Simulation summary

Experiment gives ZnTe (sphalerite, F-43m) a band gap of 2.25 eV (at Γ). GLLB-SC predicts that ZnTe (P6422) has a computed Eg (direct) of 0.735 eV.
HISS predicts that NiSi2 (Fm-3m) has a computed bandgap of 0.00 eV.
r2SCAN gives IrPd2Mo (Cmcm, #63) an average distance d_avg from Pd to the 12 nearest atoms of 2.758 Å.
PBEsol predicts that Na2RbKSe2 (P4mm, #99) has a formation energy of -1.08 eV/atom.
PBEsol predicts that Rb2ScCl5 (P4/mmm) has a K0 of 13 GPa.
In experiments on AlBaBO3F2 (P-62c), the optical gap is 7.52 eV (UV absorption edge). HSE06 gives AlBaBO3F2 (P63/m, #176) a computed bandgap of 8.30 eV.
In the lab, unstrained NbKO3 (R3m) shows a highest zone-centre phonon of 600 cm⁻¹ (A1(TO) frequency). r2SCAN predicts that rhombohedral NbKO3 (R3m, #160) (biaxially strained by -1% in the (11-20) plane) (remark: without LO-TO splitting) has a top zone-centre optical mode of 584 cm^-1.
Stillinger-Weber (force field) gives HgZn3Se4 (Cm, #8) a volume of 24.0 Å^3/atom.
r2SCAN predicts that Al5Hf (Cmmm, #65) has a volume of 16.7 Å^3/atom.
v2-sregTM predicts that SnIn2BaO6 (R3, #146) has an average electron effective mass of 0.22 m_e.
PBEsol predicts that OsMn2Si (Pmmm, #47) (+2.4% biaxial strain parallel to (100), zero out-of-plane strain) (remark: doubtful) has a density of states within about 0.2 eV of the Fermi energy of 0.508 states/eV per atom, a mean Fermi speed of 2.697 10⁵ m/s, an electron spin polarization in an energy window around EF of 87.43 %, a maximum site-projected spin moment of 2.824 μ_B, an E(ε) − E(0) of 23.31 meV/atom and an average in-plane stress (tensile positive) of 12.44 GPa.
As measured, unstrained Mg2C (cubic, Fm-3m) has a density of 2.503 g/cm³. r2SCAN predicts that Mg2C (Fm-3m) (+1.5% biaxial strain in the (001) plane) has a theoretical density of 2.450 g/cc, an avg. NN distance rNN of 2.372 Å, a shortest bond length from C to its first coordination sphere of 2.372 Å, a largest C–ligand distance in the first coordination shell of 2.372 Å and a (001) out-of-plane strain of 0.047 %.
PBEsol gives AlCdPS (R3m, #160) a directionally averaged long-wavelength refractive index of 2.689.
r2SCAN predicts that LaGeNO2 (Imma, #74) has a volume of 11.6 Å^3/atom.
r2SCAN gives Al2Ga2P3Sb (C2, #5) (at 3 GPa) a volume of 21.5 Å^3/atom.
HSE06 predicts that Ge2SO3 (Cm, #8) (remark: doubtful: it includes the strain energy of another functional's geometry) has a formation energy of -1.09 eV/atom.